First-principles data

## Y<sub>5</sub>Pb<sub>3</sub> in P6<sub>3</sub>/mcm, no. 193
r2SCAN+rVV10 results
volume per atom: 29.0 Å³/atom

## SrNdCuS3 in Pnma
hybrid DFT (HSE06) results
remark: 4f levels left out
calculated VBM–CBM gap: 2.11 eV
observed: band gap 1.94 eV (powder, diffuse reflectance)

## Gd<sub>8</sub>Lu<sub>7</sub>ScO<sub>24</sub> in P-1, no. 2
DFT (r2SCAN) results
shear modulus μ: 75 GPa
Young's modulus of elasticity: 195 GPa

## LiNbO3-type ZnTiO<sub>3</sub> in R3c, no. 161, Al<sub>Ti</sub> defect
r2SCAN, against HSE06's band edges results
donor depth below E<sub>c</sub>: 3.95 eV
acceptor CTL w.r.t. VBM: 0.64 eV
min(E<sub>T</sub> − E<sub>V</sub>, E<sub>C</sub> − E<sub>T</sub>) for the deepest defect level: 0.64 eV

## Ti<sub>5</sub>VRh<sub>6</sub> in Immm, no. 71, Vac<sub>Rh</sub><sup>0</sup> defect
DFT (r2SCAN) results
net magnetic moment of the vacancy supercell relative to the pristine supercell: 0.60 Bohr magnetons

## half-Heusler MgPdSb (110) surface
the study of adsorption in the RPA (on RPBE's orbitals and structures) results
RPA energy of H at the top site relative to its most stable non-top site: 0.02 eV

## ThIrGa in P-62m
DFT (PBEsol) results
theoretical density: 13.67 g/cm3
E<sub>hull</sub> (compound itself excluded from the hull): -71 meV atom⁻¹
density of states at the Fermi level: 0.60 per eV per atom

## Ge<sub>2</sub>TeSe in R3m, no. 160
r2SCAN+rVV10 results
volume per atom: 25.1 Å³/atom

## beta-BaB<sub>4</sub>O<sub>7</sub> (101) surface
the study of adsorption in HSE06+D4 (starting from r2SCAN's structures) results
HSE06-D4 adsorption energy of NH<sub>3</sub>: -0.96 eV

## YBi<sub>3</sub>Nb<sub>12</sub>O<sub>36</sub> in Cm, no. 8
r2SCANh results
net magnetic moment μ: 0.00 μB/atom

## ZrTaC<sub>2</sub> in R-3m, no. 166
DFT (r2SCAN) results
K<sub>0</sub>: 284 GPa

## Bi2AsS2 in C2/m
r2SCAN+rVV10 results
ΔE for the lowest-energy site swap of two unlike atoms: 0.54 eV

## Ca<sub>3</sub>Ni<sub>2</sub>O<sub>7</sub> in Cmc2<sub>1</sub>, no. 36, double counting: following, kelvin: 600
r2SCAN+DMFT at 600 K, paramagnetic results
largest long-lived local moment along one axis in paramagnetic DMFT: 0.04 Bohr magnetons
highest DMFT-calculated instantaneous local moment along the quantization axis: 1.18 Bohr magnetons

## RbYTe<sub>2</sub> in P6<sub>3</sub>/mmc, no. 194
the study of doping limits (r2SCAN+rVV10, against HSE06's band edges) results
n-type Fermi-level limit below E<sub>C</sub>: -0.98 eV
p-type doping limit relative to the valence band maximum: -0.59 eV
higher of the two doping limits, each measured into the gap from its band edge: -0.59 eV

## Ta<sub>2</sub>Nb<sub>3</sub>C<sub>4</sub> (010) surface in C2/m, no. 12, slab: large
RPBE results
RPBE-calculated hydrogen adsorption energy ΔE_H*: -0.46 eV

## Pt<sub>2</sub>Bi<sub>5</sub> (100) surface in C2/c, no. 15
DFT (r2SCAN) results
specific surface energy: 0.46 J m⁻²

## Sc<sub>6</sub>Sb<sub>5</sub>Se in C2/m, no. 12
r2SCAN+rVV10 results
formation energy from the elements: -1.25 eV atom⁻¹

## HfTaSe in P4/nmm, no. 129
r2SCAN+D4 results
theoretical density: 12.03 g/cm3
E<sub>hull</sub> (compound itself excluded from the hull): 35 meV atom⁻¹
density of states at the Fermi level: 0.65 per eV per atom

## ScMn<sub>2</sub>B<sub>2</sub> in I4/mmm, no. 139
DFT (r2SCAN) results
maximum local magnetic moment: 2.44 Bohr magnetons
saturation magnetisation μ_0M_s: 0.00 T
magnitude of the spin polarisation P at the Fermi energy: 0.00 %
energy of the lowest non-ferromagnetic order relative to the ferromagnetic state: -184 meV per magnetic atom

## Y3BiO7 in Cmcm
r2SCAN (on a learned potential's structures, which DFT didn't relax again where its forces were small, with any size correction from that potential's own relaxations) results
interstitial Cu migration barrier along the lowest-energy path: 1.293 eV

## MgZnTeSe in R3m
G0W0 with spin-orbit coupling results
calculated VBM–CBM gap: 2.83 eV

## Ba<sub>3</sub>SrN<sub>2</sub>F<sub>2</sub> (010) surface in Cm, no. 8, atoms: as cut
DFT (r2SCAN) results
depth of the valence band maximum below the vacuum level in semilocal DFT: 3.15 eV
χ (semilocal DFT): 1.63 eV

## CaPdCu in Imma
DFT (r2SCAN) results
volume per atom: 17.7 Å³/atom

## Hf<sub>2</sub>ZrO (30-1) surface in Cc, no. 9
DFT (r2SCAN) results
specific surface energy: 2.08 J m⁻²

## AgCu<sub>8</sub>Mg<sub>16</sub>In<sub>7</sub>Se<sub>32</sub> in P1, no. 1
r2SCAN+rVV10 results
formation energy from the elements: -0.93 eV atom⁻¹

## AgZn<sub>2</sub>InTe<sub>4</sub> (001) surface in I-42m, no. 121
the study of adsorption in HSE06 (starting from r2SCAN+rVV10's structures) results
HSE06-calculated hydrogen adsorption energy ΔE_H: 1.47 eV

## CaBi<sub>4</sub>Te<sub>7</sub> in P-3m1, no. 164
optB86b-vdW results
theoretical density: 7.13 g/cm3

## RhSiTe in Pbca
DFT (r2SCAN) results
theoretical density: 7.51 g/cm3
E<sub>hull</sub> (compound itself excluded from the hull): 10 meV atom⁻¹
cohesive energy of the solid: 4.69 eV atom⁻¹

## Ga<sub>3</sub>AlO<sub>6</sub> in R-3, no. 148
hybrid DFT (HSE06) results
calculated VBM–CBM gap: 5.31 eV
observed: Al0.5Ga1.5O3 (alloy, monoclinic beta, C2/m): band gap 5.15 eV (film, XPS energy loss onset)

## Ag<sub>3</sub>Sb (100) surface in Pmmn, no. 59, slab: large
the study of adsorption in BEEF-vdW (on RPBE's structures) results
σ(E<sub>ads</sub>) of OOH from the BEEF-vdW ensemble: 0.37 eV

## GdCuSi in P63/mmc
DFT (r2SCAN) results
theoretical density: 7.23 g/cm3
E<sub>hull</sub> (compound itself excluded from the hull): -56 meV atom⁻¹
cohesive energy of the solid: 4.88 eV atom⁻¹
density of states at the Fermi level: 0.41 per eV per atom

## FeCo<sub>5</sub>Ga<sub>2</sub> in P4/mmm, no. 123
DFT (r2SCAN) results
shear modulus μ: 97 GPa
Young's modulus of elasticity: 248 GPa